DFT results

rock-salt cadmium(II) oxide; GGA-PBE; bulk modulus: 128 GPa [experiment: bulk modulus = 147 GPa (powder, high-pressure X-ray diffraction)]
InGa<sub>3</sub>SeS<sub>3</sub> (P3m1); r2SCAN0; calculated smallest direct gap: 3.015 eV